We ran PET-MAD-S 1.6 (machine-learned potential) on ZnCa2N2 (I4/mmm, no. 139) (+2.4% isotropic strain within the (001) plane) and found that its volume per atom is 16.6 Å^3/atom. Experiment gives unstrained ZnCa2N2 (I4/mmm) a volume of 16.26 Å³/atom (diffraction).
We ran DFT (PBE) on rhombohedral BaTiO3 (R3m) (+3% biaxial strain in the (0001) plane) and found that its volume per atom is 14.3 Å^3/atom. Experimentally, unstrained BaTiO3 (R3m) has a volume of 12.84 Å³/atom (diffraction).
We ran rev-vdW-DF2 on MoW3S4Se4 (Pmm2, no. 25) and found that its volume per atom is 19.2 Å^3/atom.
We ran DFT-LDA on Heusler SnCo2Ti and found that its volume per atom is 13.1 Å^3/atom. In the lab, it shows a volume of 13.91 Å³/atom (diffraction).
We ran PET-OMat-S (machine-learned potential) on VN (P63/mmc) (+1.5% biaxial strain in the (0001) plane) and found that its volume per atom is 8.9 Å^3/atom. As measured, unstrained VN (Fm-3m) has a volume of 8.79 Å³/atom (diffraction).
When Na2HgGeO4 (Pmm2) (at 4.5 GPa) is calculated with DFT (PBEsol), the volume per atom is 11.5 Å^3/atom.
When NiCo3Si4 (R3, no. 146) is calculated with DFT (PBEsol), the volume per atom is 10.7 Å^3/atom.
When Sc3AlN4 (C2/m) (at 6 GPa) is calculated with r2SCAN meta-GGA, the volume per atom is 10.4 Å^3/atom.
When RhCu3 (R-3m) is calculated with DFT (PBE), the volume per atom is 12.6 Å^3/atom.
We ran MACE-MPA-0 (machine-learned potential) on TiNiSi (F-43m) and found that its volume per atom is 14.4 Å^3/atom. In the lab, TiNiSi (Pnma) shows a volume of 13.19 Å³/atom (diffraction).
When SnSi2O6 (C2, no. 5) (+2.4% isotropic strain within the (100) plane) is calculated with SevenNet-l3i5 (machine-learned potential), the volume per atom is 15.2 Å^3/atom.
We ran PET-OMAD-S (machine-learned potential) on Na2SnPbI6 (P4/mmm) and found that its volume per atom is 46.5 Å^3/atom.
We ran SevenNet-0 (machine-learned potential) on BaAlGaO3H2 (P-62c) and found that its volume per atom is 13.4 Å^3/atom.
We ran r2SCAN meta-GGA on B2 ZnNi (-2.4% uniaxial deformation along [001]) and found that its volume per atom is 11.6 Å^3/atom. Measurements on unstrained ZnNi (Pm-3m) find a volume of 12.30 Å³/atom (diffraction).
We ran PBE+D3(BJ) on β-Si3N4 (P6_3/m, no. 176) and found that its volume per atom is 10.5 Å^3/atom. Experiment gives it a volume of 10.39 Å³/atom (200 K, diffraction).
We ran DFT (PBE) on TiZrLaKO6 (P2/m, no. 10) (under an applied pressure of 1.5 GPa) and found that its volume per atom is 13.1 Å^3/atom.